{"compound": "Bi2Si3O9", "space_group": "P63/m", "system": "(10-10)-plane biaxial strain: -0.75%", "method": "SevenNet-l3i5 (machine-learned potential)", "mean atomic volume [Å³ per atom]": 14.3}
{"compound": "SrRuAl2", "space_group": "Cmcm", "system": "on the lattice of SrNiAl2", "method": "r2SCAN meta-GGA", "average nearest-neighbour interatomic distance [Å]": 2.637, "⟨d⟩ from the Ru site to its 6 NNs [Å]": 2.509}
{"compound": "YNi4GaAl2", "space_group": "R-3m", "method": "HSE06 hybrid DFT", "remark": "without LO-TO splitting", "highest Γ-point phonon frequency [1/cm]": 342}
{"compound": "Cs2ScBr5", "space_group": "P4/mmm", "method": "PET-OMAD-S (machine-learned potential)", "stiffness matrix element C44 [GPa]": 4.65, "ν (Hill average)": 0.272, "polycrystalline longitudinal sound velocity [km s⁻¹]": 2.231, "shear sound speed (polycrystalline) [km s⁻¹]": 1.249, "Debye temperature from elastic wave velocities [K]": 122.2}
{"compound": "TaV3Au8", "space_group": "Immm", "method": "r2SCAN meta-GGA", "mean atomic volume [Å³ per atom]": 17.0}
{"compound": "FePd4", "space_group": "I4/m", "system": "↑↑↓ spin order", "method": "DFT (PBEsol)", "average nearest-neighbour interatomic distance [Å]": 2.694}
{"compound": "SrCu6F8", "space_group": "R-3", "system": "(0001)-plane biaxial strain: +0.75%", "method": "r2SCAN meta-GGA", "unit-cell parameter a [Å]": 8.607, "lattice constant c [Å]": 8.754, "theoretical density [g/cm³]": 5.507, "average nearest-neighbour interatomic distance [Å]": 2.003, "minimum first-shell coordination distance d_min of Cu [Å]": 1.958, "maximum first-shell bond length around copper [Å]": 2.161}
{"compound": "pyrite-type iridium diselenide", "method": "TM", "mean atomic volume [Å³ per atom]": 18.2, "observed": "IrSe2 (Pnma): volume 19.35 Å³/atom (diffraction)"}
{"compound": "Ag2PdF3Br", "space_group": "Amm2", "method": "r2SCAN meta-GGA", "effective mass of electrons [m_0]": 0.90}
{"compound": "Ga4SiC4", "space_group": "P63mc", "method": "PBE0", "theoretical energy gap [eV]": 2.42}
{"compound": "ScIrCo2", "space_group": "P4/mmm", "system": "using the ScIrRh2 cell parameters", "method": "HSE06 hybrid DFT", "electronic density of states near the Fermi level (within about 0.2 eV) [states/eV per atom]": 0.387, "near-E_F spin polarization [%]": -52.87, "largest on-site spin moment [Bohr magnetons]": 1.986}
{"compound": "CaNi2As2", "space_group": "P4/nmm", "system": "-4.5% biaxial strain in the (001) plane", "method": "PBEsol+DMFT", "largest screened d-shell local moment in the paramagnetic phase [Bohr magnetons]": 0.140, "largest instantaneous d-shell moment m_inst [Bohr magnetons]": 0.999, "QP mass enhancement": 1.337}